First-principles data

khatyrkite (CuAl₂) by r2SCAN+SOC → atomic volume 14.4 A^3/atom [experimental value: volume 14.96 Å³/atom (diffraction)]
Ag2ZnSiO4 (Pc), +0.5% uniaxial strain along [001] by SG4 → elastic strain energy 0.032 meV atom⁻¹, uniaxial stress (+ tensile, − compressive) 0.161 GPa
RuFeCaBa₃O₉ (P3m1) by DFT-HSE06 → atomic volume 13.5 A^3/atom
Ru₂SrGeP (I4mm) by DFT-r2SCAN → DOS near E_F (about ±0.2 eV) 0.442 states/eV per atom, free-carrier plasma energy averaged over all directions 3.950 eV, basal-plane Drude plasma energy ħω_p 3.615 eV, free-carrier plasma energy in the c direction 4.545 eV, direction-averaged ρλ 16.59 10⁻¹⁶ Ω m², in-plane ρ_0 × λ (⊥ c) 19.28 10⁻¹⁶ Ω m²
cubic CaSiO3 perovskite (Pm-3m), +3% biaxial strain in the (110) plane by DFT (LDA) → calculated min. direct gap 4.326 eV
AlZn₂Pd₃ (Cmmm), on the lattice of Cu3Zn2Al by DFT-HSE06 → calculated band gap 0.00 eV
LaNiZnGe (R3m) by DFT-PBEsol → resistivity ρ at 300 K 49.9 uOhm cm
Al₂InNP₂ (I4̄m2) by DFT-PBEsol → E_f -0.48 eV atom⁻¹
Cu₂BeGeTe₂Se₂ (C2) by DFT-r2SCAN → average distance between Te and its 4 nearest neighbours 2.529 Å, average distance between Se and its 4 nearest neighbours 2.398 Å
MgGeO₃ (magnesium metagermanate) (P2₁/m) by r2SCAN+D3(BJ) → atomic volume 11.9 A^3/atom [experimental value: MgGeO3 (C2/c): volume 10.88 Å³/atom (293 K, diffraction)]
MoWSi₂ (P2₁/m) by optPBE-vdW → DOS near E_F (about ±0.2 eV) 0.151 states/eV per atom
LuOH (R3̄m) by AM05 → single-crystal elastic constant C13 70.20 GPa, single-crystal elastic constant C33 187.6 GPa, single-crystal elastic constant C44 66.44 GPa, isotropic Poisson ratio (VRH) 0.284, aggregate compressional wave velocity V_P 4.738 km s⁻¹, shear sound speed (polycrystalline) 2.604 km s⁻¹